[vdW-DF2] Mg2LaTaO6 [C2/m, No. 12]: computed minimum direct band gap = 3.245 eV
[r2SCAN50] Li2ZnTi3O8 [P213], -0.8% biaxial strain in the (001) plane: computed minimum direct band gap = 8.446 eV
[M08-SO] ZrTi2Pt3Si3 [P3m1, No. 156], under biaxial strain of -2% in the (0001) plane: computed minimum direct band gap = 4.332 eV
[HSE06@PBE] In3Ga3P5As [P3m1, No. 156], under uniaxial strain of -2% in the [1-100] direction: computed minimum direct band gap = 1.285 eV
[rev-vdW-DF2] MgGeO3 [P21/m, No. 11], at 4 GPa: computed minimum direct band gap = 3.142 eV; vs measured: MgGeO3 (Pbca) at ambient pressure: optical gap = 5.68 eV (polycrystal, 295 K, diffuse reflectance)
[PBEsol0] Al2CO [R-3m, No. 166]: computed minimum direct band gap = 2.419 eV
[HSE06+D3(BJ)] C10H4Br2N4S4 [P21/c, No. 14], at 4 GPa: computed minimum direct band gap = 1.915 eV, hole effective mass (harmonic mean over directions) = 1.013 m₀
[r²SCAN] BaCaPb [Pnma, No. 62], under biaxial strain of -0.5% in the (100) plane: computed minimum direct band gap = 0.536 eV
[GW (G0W0@r2SCAN)] AuBr3 [P21/c, No. 14]: computed minimum direct band gap = 2.073 eV
[vdW-DF3-opt2] pseudobrookite-type Ga2TiO5: computed minimum direct band gap = 2.927 eV
[PBEsol] ordered In0.8Al0.2P0.6Sb0.4 [Imm2, No. 44] (remark: doubtful: the gap is so narrow that the bands may be crossed or inverted): computed minimum direct band gap = 0.041 eV
[rVV10] CFN [Pmmn, No. 59], at 1.5 GPa: computed minimum direct band gap = 5.018 eV
[GW (G0W0@PBE)] ZnO [P63mc, No. 186]: computed minimum direct band gap = 1.829 eV; vs measured: ZnO (wurtzite, P63mc): band gap = 3.2 eV
[r2SCAN+D3(BJ)] C7H8N4S [P21, No. 4], at 1 GPa: computed minimum direct band gap = 2.867 eV
[LDA] Li2KAsI6 [R-3, No. 148]: computed minimum direct band gap = 2.561 eV
[HSE06] In4Te3 [Pnnm], -1.5% biaxial strain in the (100) plane: computed minimum direct band gap = 0.426 eV; vs measured: unstrained In4Te3 (Pnnm): band gap = 0.48 eV
[PBEsol] CaHfS3 [R-3, No. 148]: computed minimum direct band gap = 2.323 eV
[HSE06] SnTe [Pnma, No. 62], under biaxial strain of +1.6% in the (100) plane: computed minimum direct band gap = 0.999 eV; vs measured: unstrained SnTe (Fm-3m): band gap = 0.3 eV (0 K)
[HSE06] SnTiBr6 [Fm-3m, No. 225]: computed minimum direct band gap = 2.216 eV, median optical transition energy = 3.682 eV
[PBE0] SrCaTeO5 [Cm]: computed minimum direct band gap = 5.210 eV
[LDA (VWN)] Au2CdSiS3Se [Cm, No. 8]: computed minimum direct band gap = 0.708 eV
[HSE06] RbReO4 [I41/a], +3% biaxial strain in the (100) plane, other dimensions held: computed minimum direct band gap = 5.846 eV
[HSE06+D3] Sc2CI2 [R-3m, No. 166], initially R-3m: computed minimum direct band gap = 1.935 eV, total-energy difference E − E_P-3m1 = 0.36 meV/atom
[GW (G0W0@PBE)] AlBN2 [P3m1, No. 156], under biaxial strain of +0.75% in the (0001) plane: computed minimum direct band gap = 6.542 eV
[TPSSh] CdBe4S3Te2 [Imm2, No. 44]: computed minimum direct band gap = 2.022 eV
[GW (G0W0@HSE06)] monoclinic AlNbO4 [C2/m], +1.5% uniaxial strain along [010], other dimensions held: computed minimum direct band gap = 6.406 eV
[HISS] thiourea (CH4N2S) phase VI [Pnma], at 3 GPa: computed minimum direct band gap = 4.764 eV, hole effective mass (harmonic mean over directions) = 1.448 m₀
[HSEsol] HfO2 [P3121, No. 152]: computed minimum direct band gap = 6.109 eV; vs measured: HfO2 (phase not stated): smallest direct gap = 5.9 eV
[GLLB-SC] GeS2 [P21/c, No. 14]: computed minimum direct band gap = 4.053 eV
[GW (G0W0@PBEsol)] C3H12InN [R3m, No. 160], at 3 GPa: computed minimum direct band gap = 7.399 eV
[PBEsol] Sc2Sb4O8BrCl [I4/mmm]: computed minimum direct band gap = 1.403 eV
[rev-vdW-DF2] Hf4O4TeS3 [I4mm, No. 107]: computed minimum direct band gap = 1.288 eV